Compound	Symmetry	Case	Method	Remark	Result	lab value
InAl3P2Sb2	Cm, No. 8	-	PBEsol	-	formation energy -0.23 eV per atom	-
In2HfCl2Br4	C2/m, No. 12	(001) facet, 11.9 Å film	r2SCAN	-	ionization potential 6.64 eV	-
In3GaSe4Te4	P1, No. 1	-	r2SCAN	-	electron effective mass 0.22 m0	-
Pt5Zn2Al	Pbam, No. 55	-	HISS	-	DOS within ~0.4 eV of EF 0.261 states/eV per atom	-
Nb3W3Mo2	Immm, No. 71	(100) facet, 9.0 Å film	r2SCAN+D3(BJ)-ATM	-	surface energy γ 3.20 J/m^2	-
Ti6WIr5	Cmmm, No. 65	-	PBEsol	-	bulk modulus B 242 GPa	-
ilmenite-type ZnSnO3	R-3	Zr substituting for Zn, 1 in 8	r2SCAN0	-	calculated largest eigenvalue gap in the neighborhood of the Fermi level 2.457 eV; calculated energy of the lowest unoccupied state relative to the highest occupied state 2.418 eV	undoped ZnSnO3 (R-3): optical gap = 3.7 eV (at an unstated temperature, by optical absorption)
IrIn	C2/m, No. 12	(010) facet, 4.4 Å film	r2SCAN	-	work function 4.64 eV	-
La5Ag4Cu	P4/mmm, No. 123	-	PBEsol	-	volume per atom 25.7 A^3/atom	-
UNCl	P4/nmm, No. 129	Se-for-Cl substitution, 6.25% Se	PBEsol	-	DOS within ~0.4 eV of EF 1.642 states/eV per atom; DOS spin polarization near EF 93.56 %; total spin moment ms of the cell 30.95 μ_B; maximum atom-resolved spin moment 1.544 μ_B	-
Mg4PdAg2	R-3m, No. 166	neutral Mg vacancy defect (7-fold site), 28-atom cell	HISS	-	DOS within ~0.4 eV of EF 0.305 states/eV per atom	-
Ti3Co2Al3	P-62m, No. 189	-	WC	-	calculated energy band gap 0.00 eV	-
RhPd5	P4/mmm, No. 123	(101) facet, 5.3 Å film	r2SCAN+SOC	-	work function 5.00 eV	-
Na2ThP2	P-3m1, No. 164	-	r2SCAN+D4+SOC	doubtful	harmonic mean of the directional hole effective masses 0.631 m0	-
CsMgTlTe2	C2/m, No. 12	(010) facet, 9.4 Å film	HSE06	-	ionization potential 4.67 eV	-
palmierite-type Sr3V2O8	-	-	r2SCAN	-	lattice constant a 5.609 Å; unit-cell parameter c 20.12 Å	a = 5.621, c = 20.1 Å (diffraction)